cubic RbFeF3 by GGA-PBEsol (remark: not the ground state) => D_calc 4.663 g/cm³, average nearest-neighbor distance 2.238 Å, a 4.133 Å, ⟨d_NN⟩ (Fe site, 6-fold coordination) 2.067 Å [measured: a = 4.174 Å]
rhombohedral BaTiO3 [R3m] by GW (G0W0 from PBE) => calculated energy gap 3.80 eV [measured: BaTiO3 (P4mm): band gap 3.2 eV]
tetragonal Al2PSb [P-4m2] by PET-MAD-S 1.6 (machine-learned potential) => E_form -0.42 eV atom⁻¹
orthorhombic intermetallic TiAl3 [Cmmm] by optB88-vdW => lowest q = 0 optical phonon frequency ν_opt (minus sign if imaginary) 75.02 cm^-1
cubic magnesium copper germanide Mg2CuGe [F-43m] by AM05 => calculated energy gap 0.00 eV
orthorhombic gallium aluminum nitride Ga2AlN3 [Immm], ε_[100] = -1%, uniaxial by PET-MAD-S 1.6 (machine-learned potential) => energy relative to the unstrained structure 1.274 meV per atom, stress along the uniaxial loading direction (positive for tension) -4.612 GPa
KScHf2O6 [Amm2] by revTPSS => atomic volume 13.8 Å³ per atom
trigonal Al3B3N5As [P3m1], constrained to the Ga3B3N5As lattice by rSCAN (remark: doubtful) => mean density of states in a window of roughly ±0.4 eV centred on E_F 0.071 states/eV per atom
rhombohedral indium cobalt bismuth sulfide InCo3BiS2 [R-3m], biaxially strained by +1.5% in the (0001) plane by GGA-PBEsol => mean density of states in a window of roughly ±0.2 eV centred on E_F 0.492 states/eV per atom, spin polarization around the Fermi energy 28.90 %, largest on-site spin moment 0.300 μ_B, energy relative to the unstrained structure 4.448 meV per atom, average in-plane stress (tensile positive) 3.093 GPa
tetragonal gold nickel oxide AuNiO2 [P-4m2] by PET-OMat-S (machine-learned potential) => atomic volume 13.0 Å³ per atom
cubic aluminum nitride AlN [F-43m], biaxially strained by +1.6% in the (110) plane by HSE06@PBE => calculated energy gap 4.46 eV [measured: unstrained AlN (zincblende, F-43m): band gap 5.34 eV]
SnSi5C6 [Cm] by HSE06@PBE => calculated energy gap 1.78 eV